When CdIn2GeO6 (P-6m2) (at 10 GPa) is calculated with DFT (LDA), the volume per atom is 11.9 Å³ per atom. When cubic CTa (F4̄3m) is calculated with DFT-PBE (remark: without LO-TO splitting), the highest optical phonon frequency at Γ is 629 1/cm. When trigonal C₄HfSi₃ (P3m1) is calculated with DFT-r2SCAN, the calculated band gap Eg is 1.11 eV. When orthorhombic Ni₃Pd₃Si₂ (Pmmm) is calculated with DFT (LDA) (remark: doubtful), the average DOS within approximately ±0.2 eV of the Fermi level is 0.382 states/eV per atom. We ran GFN1-xTB (tight binding) on rhombohedral GeSi₇ (R3m) (+3% uniaxial strain along [0001]) (remark: doubtful: the gap is so narrow that the bands may be inverted) and found that its hole effective mass (harmonic mean over directions) is 0.298 m₀. We ran rev-vdW-DF2 on tetragonal BaCl₄Ge (P4/nmm) and found that its volume per atom is 26.7 Å³ per atom. When FeCoPd2 (Fm-3m) is calculated with DFT-PBEsol (remark: doubtful), the average DOS within approximately ±0.2 eV of the Fermi level is 1.571 states/eV per atom, the mean Fermi speed is 2.150 10⁵ m/s and the spin polarisation in the vicinity of the Fermi level is -86.38 %. We ran rVV10 on rhombohedral CdSeSiTe₂ (R3m) (-3.6% biaxial strain in the (0001) plane, other dimensions held) (remark: doubtful) and found that its E_strain is 24.48 meV per atom. When HgIn (P-6m2) is calculated with DFT-PBE, the lowest zone-center optical phonon frequency (negative if imaginary) is 32.20 1/cm. When ErNi2Si2 (I4/mmm) (+3% biaxial strain in the (100) plane) is calculated with DFT-PBEsol (remark: doubtful: the cells may be in different spin or electronic states, so their differences needn't come from the stated change), the average DOS within approximately ±0.2 eV of the Fermi level is 1.480 states/eV per atom, the spin polarisation in the vicinity of the Fermi level is -53.23 %, the largest on-site spin moment is 2.576 μB and the E_strain is 6.129 meV per atom. When monoclinic InN₈ScY₆ (C2/m) (-2.4% uniaxial strain along [001]) is calculated with DFT (LDA), the unit-cell parameter a is 22.01 Å, the lattice constant b is 3.388 Å, the lattice parameter c is 5.703 Å, the D_calc is 6.315 g/cm3, the avg. NN distance rNN is 2.333 Å and the smallest first-neighbour distance of nitrogen is 2.263 Å. When trigonal CsF₆HfRb (P3m1) is calculated with PET-MAD-S 1.6 (machine-learned potential), the volume per atom is 18.3 Å³ per atom. In the lab, SnO2 (P42/mnm) shows a volume of 11.92 Å³/atom (diffraction). When SnO2 (P213) is calculated with MACE-MPA-0 (machine-learned potential), the volume per atom is 23.4 Å³ per atom. When a 2D sheet of As₂S₂Se (+1% biaxial strain in its plane) is calculated with DFT-PBE, the me* is 1.16 m₀. When monoclinic O₂SnZn (C2/m) is calculated with DFT-PBEsol, the average DOS within approximately ±0.2 eV of the Fermi level is 0.128 states/eV per atom. When orthorhombic HfO₈TiZr₂ (C222) (+3.6% biaxial strain in the (001) plane) is calculated with SevenNet-0 (machine-learned potential), the volume per atom is 14.3 Å³ per atom. Experiment gives GaN (P63mc) at ambient pressure a band gap of 3.36 eV (300 K, direct). When wurtzite GaN (P63mc) (at 8 GPa) is calculated with GW (G0W0@PBE), the calculated lowest direct bandgap is 3.249 eV. When tetragonal Al₆NbW (P4/mmm) (at 8 GPa) is calculated with DFT-r2SCAN, the volume per atom is 14.6 Å³ per atom. When Hg2CdTe3 (P3m1) (on the lattice of Hg2ZnTe3) is calculated with DFT-PBEsol, the bulk modulus B is 57 GPa. When hexagonal Co₆NbW (P6̄m2) is calculated with DFT (LDA), the formation energy per atom is -0.24 eV/atom. In the lab, AlN (F-43m) shows a static permittivity of 8.07 (film, from the ellipsometric dielectric function). We ran PBE+D3(BJ) on AlN (F-43m) and found that its static dielectric constant κ is 8.4. When trigonal Cd₂SSe (P3m1) is calculated with DFT (LDA), the hole effective mass (harmonic mean over directions) is 0.186 m₀. We ran PET-OMAD-S (machine-learned potential) on trigonal AlAsGaSb (P3m1) (+2% biaxial strain in the (0001) plane) and found that its volume per atom is 26.4 Å³ per atom. When trigonal AuCuPdSn (P3m1) is calculated with PET-OMat-S (machine-learned potential), the formation energy per atom is -0.05 eV/atom.